| Formula | Symmetry | experimental value | Theory | Cell volume per atom [Å3/atom] |
|---|---|---|---|---|
| CsBaAsP6 | P21 | - | DFT-PBEsol | 30.3 |
| sulvanite Cu3NbS4 | P-43m | volume = 20.80 Å³/atom (294 K, diffraction) | DFT-r2SCAN | 20.6 |
| Cs2Cr3Se4 | Fmm2 | - | DFT-PBE | 30.8 |
| Rb3YH6 | P21/c | - | DFT-PBE | 22.9 |
| Li2Ba2BeSi5O14 | C2 | - | DFT-r2SCAN | 12.2 |
| Ti2SnB | R-3m | - | BEEF-vdW | 15.4 |
| Ba2ZnS3 | Pnma | volume = 26.74 Å³/atom (diffraction) | r2SCAN+rVV10 | 26.4 |
| RbAuI3 | C2/m | volume = 40.85 Å³/atom (295 K, diffraction) | r2SCAN+rVV10 | 39.7 |
| Rb2TaCl6 | I4/mmm | - | r2SCAN+rVV10 | 27.4 |
| BaSrZrO4 | C2/m | - | DFT-r2SCAN | 16.2 |
| EuMg2As2 | P-3m1 | - | DFT-r2SCAN | 24.2 |
| alpha-SnS | - | volume = 24.31 Å³/atom (diffraction) | DFT-PBE | 25.7 |
| cubic VFeSb | - | - | r2SCAN+rVV10 | 16.4 |
| LiScTi2O6 | R3 | - | DFT-r2SCAN | 10.5 |
| NbMoF8 | Cmmm | - | DFT-r2SCAN | 12.7 |
| Ga2HfTe4 | P63/mmc | - | DFT-r2SCAN | 32.1 |